According to PET-MAD-S 1.6 (machine-learned potential), ordered In₀.₂₅Ga₀.₇₅P in Cm ((100) plane strained biaxially by +1.2%) has a V/N of 21.9 Å³/atom. At the revPBE level, InN₃ScY in P3m1 (remark: doubtful: it includes the strain energy of another functional's geometry) shows a formation energy of -1.14 eV/atom. According to PET-OMat-S (machine-learned potential), PbSSnTe in R3m ((0001) plane strained biaxially by +2.4%) has a V/N of 30.5 Å³/atom. According to DFT-PBEsol, BC₂N in P222₁ (under biaxial strain of -2.4% in the (010) plane, other dimensions fixed) has an elastic strain energy of 23.19 meV/atom and an average in-plane stress (σxx + σyy)/2 (tensile > 0) of -27.31 GPa. According to PET-MAD-S 1.6 (machine-learned potential), La₈Te in P6̄2m (applied [112̄0]–[11̄00] shear of +1.5%) has an elastic strain energy of 0.235 meV/atom and a shear stress of 0.167 GPa. According to rSCAN, CrO₆W in P4cc (remark: doubtful: it includes the strain energy of another functional's geometry) has a formation energy of -1.84 eV/atom. At the DFT-PBEsol level, In₅N₂P₃ in Imm2 shows a V/N of 20.8 Å³/atom. At the PBE+U level, CrO₆Re in P4mm shows an electronic density of states near the Fermi level (within about 0.2 eV) of 0.308 states/eV per atom. According to DFT-PBE, Sn2Ge3Si3 in Cm (-0.5% uniaxial strain along [100]) has a V/N of 25.3 Å³/atom. At the LAK level, LaMgSi in I4₁md (at the lattice parameters of LaAlSi) shows an electronic density of states near the Fermi level (within about 0.2 eV) of 0.740 states/eV per atom. According to MACE-MPA-0+D3(BJ) (machine-learned potential), Sn4SiSe10 in P-3m1 has a GH of 16.40 GPa, a Young's modulus (Voigt–Reuss–Hill average) of 41.37 GPa, an elastic constant C11 of 94.84 GPa, an elastic constant C12 of 32.82 GPa, an elastic constant C13 of 9.21 GPa and an elastic constant C33 of 26.48 GPa. At the r2SCAN+rVV10 level, HfMn₂O₉Sr₃ in P4mm ((001) plane strained biaxially by -2.25%) shows an electronic density of states near the Fermi level (within about 0.4 eV) of 0.180 states/eV per atom and a largest atomic spin magnetic moment of 2.745 μ_B. According to DFT-PBEsol, Ni₂SiTa₃ in Fd3̄m (at 5 gigapascals) has a V/N of 13.8 Å³/atom. At the DFT-PBE level, 4H-ZnSe in P63mc shows a formation energy of -0.71 eV/atom. As measured, ZnSe (F-43m) has a formation enthalpy of -0.8447 eV/atom (298 K). According to SevenNet-0 (machine-learned potential), HfN₂Ru in P6̄m2 has a formation energy of -0.48 eV/atom. According to SevenNet-l3i5 (machine-learned potential), CoRuSi₄ in R3̄m has a formation energy of -0.43 eV/atom. At the DFT-r2SCAN level, Co2InGaO5 in P63/mmc shows a largest atomic spin magnetic moment of 2.650 μ_B. According to PBE+U, MgMnO₄Zn in Imma has a V/N of 10.7 Å³/atom. According to vdW-DF-cx, a two-dimensional structure of S₂Se₂SnZr has an electron work function of 5.97 eV. According to DFT (LDA), ordered Sn₀.₂₅Si₀.₇₅C in P4̄3m (-0.8% uniaxial strain parallel to [111]) has a CBM effective mass of 0.58 m0. At the PET-OMat-S (machine-learned potential) level, TiAl (titanium monoaluminide) in P6̄m2 shows a lowest Γ-point phonon frequency excluding acoustic modes (imaginary reported as negative) of 198.3 1/cm. According to DFT-PBEsol, GeSi2O6 in C222 (+2% uniaxial strain along [001]) has a cell length a of 5.106 angstrom, a unit-cell edge length b of 8.959 angstrom, a lattice constant c of 5.782 angstrom, a density of 2.823 g cm⁻³, an average distance from each atom to its closest neighbor of 1.632 angstrom and a shortest O–X distance (X in the first shell) of 1.616 angstrom. According to DFT-PBE, MgO (magnesium monoxide) (under biaxial strain of -2.4% in the (001) plane, other dimensions fixed) has a lowest Γ-point phonon frequency excluding acoustic modes (imaginary reported as negative) of 361.0 1/cm, an average ε∞ of 3.103, a mean long-wavelength refractive index of 1.762 and a Δn (ne − no) of 0.017. When unstrained MgO (Fm-3m) is measured, the refractive index is 1.7366 (at 589 nm, isotropic). When unstrained MgO (rocksalt, Fm-3m) is measured, the electronic permittivity is 2.95 (single crystal, 295 K, infrared reflectance). According to DFT (LDA), ordered Sc₀.₅In₀.₅N in P4/mmm has a GH of 126.7 GPa, a Young's modulus (Voigt–Reuss–Hill average) of 315.9 GPa, an elastic constant C11 of 403.2 GPa, an elastic constant C12 of 93.42 GPa and an elastic constant C13 of 135.7 GPa. At the PET-OMat-S (machine-learned potential) level, hcp Ir in P63/mmc (at 20 GPa) (remark: without LO-TO splitting) shows a top zone-centre optical mode of 223 1/cm. According to SevenNet-0 (machine-learned potential), AlCa₂O₆Ta in P4/mmm has a bulk modulus B of 181 GPa. According to DFT-PBE, SrNaIn2 in Fm-3m (-2.4% uniaxial strain along [110]) has an electronic density of states near the Fermi level (within about 0.2 eV) of 0.524 states/eV per atom, an avg. Fermi velocity vF of 7.609 10⁵ m/s, an elastic strain energy of 1.054 meV/atom and a uniaxial stress (tension positive) of -0.364 GPa. According to DFT-PBE, ordered Si₀.₅Ge₀.₅ in R3m ((112̄0) plane strained biaxially by -3%) has a computed E_gap of 0.00 eV. Experiment gives Si0.5Ge0.5 (alloy, amorphous) an optical gap of 1.45 eV (film, hydrogenated a-Si,Ge:H, about 50 at.% Ge, glow discharge, Tauc plot). According to DFT-PBE, GeN₈Si₄Sn in Pm ((001) plane strained biaxially by +0.8%) has a hole effective mass mh* harmonically averaged over directions of 1.329 m0, an elastic strain energy of 1.398 meV/atom and an average in-plane stress (σxx + σyy)/2 (tensile > 0) of 2.529 GPa. According to DFT-r2SCAN, Cr₄HfO₁₅Sn₅ in Cm has a largest atomic spin magnetic moment of 2.830 μ_B. At the DFT (LDA) level, AuCu₃Sb₂Sr in R3m shows a V/N of 19.0 Å³/atom. According to revTPSS, AgCuAu2Sn2 in Immm (+2% biaxial strain in the (010) plane) has an electronic density of states near the Fermi level (within about 0.2 eV) of 0.367 states/eV per atom.